Computed values

Q: What does r²SCAN give for GeBi2Te4 [I-4m2]?
A: The volume per atom is 33.6 A^3/atom.
Experiment gives GeBi2Te4 (R-3m) a volume of 29.61 Å³/atom (diffraction).